According to LDA, rhombohedral Pb4ZnS4Se (space group R3m, #160) has a volume of 30 Å³/atom.

At the PBEsol level, monoclinic Ge2BiInSe5 (space group Cm, #8) shows a volume of 25 Å³/atom.

At the r2SCAN+D3(BJ) level, tetragonal Cd2GeSiN4 (space group I-4, #82) shows a volume of 12 Å³/atom.

At the r²SCAN level, Mg5Zn2O7 (space group I4/mmm) (at 2.5 GPa) shows a volume of 9 Å³/atom.

According to vdW-DF-C09, cubic NbVMo2 (space group Fm-3m, #225) has a volume of 15 Å³/atom.

According to SevenNet-l3i5 (machine-learned potential), tetragonal Na3H2F (space group I4/mmm, #139) has a volume of 14 Å³/atom.

Measurements on SnSe2 (P-3m1) find a volume of 25.73 Å³/atom (diffraction). According to rVV10, 1T-tin diselenide (space group P-3m1, #164) (remark: doubtful: it relaxed to a cell whose proportions differ from the given one's by over 8%) has a volume of 27 Å³/atom.

According to r²SCAN, orthorhombic InGa6As5Sb2 (space group Imm2, #44) (4.5 GPa) has a volume of 24 Å³/atom.

According to PET-OMAD-S+D3(BJ) (machine-learned potential), trigonal W3MoS4Te4 (space group P3m1, #156) (-1% (0001) biaxial strain) has a volume of 19 Å³/atom.

At the MACE-MPA-0 (machine-learned potential) level, CsLiS (space group P-6m2) shows a volume of 28 Å³/atom.

At the rMS-RPBEl level, orthorhombic MgZn3Se3Te (space group Amm2, #38) shows a volume of 26 Å³/atom.

According to PBEsol, Pt4AsP6N (space group P1) has a volume of 15 Å³/atom.

According to r²SCAN, orthorhombic Al3NPAs (space group Imm2, #44) (ε_[010] = -0.5%, uniaxial) has a volume of 17 Å³/atom.

According to PET-OMAD-S (machine-learned potential), WVN (space group P2/m) has a volume of 11 Å³/atom.

Measurements on Sr2P2O7 (Pna21) find a volume of 14.42 Å³/atom (diffraction). According to r²SCAN, monoclinic strontium pyrophosphate (space group C2/m, #12) has a volume of 15 Å³/atom.

According to PBEsol, orthorhombic ordered Hf0.5Ti0.5S2 (space group Pmn2_1, #31) has a volume of 21 Å³/atom.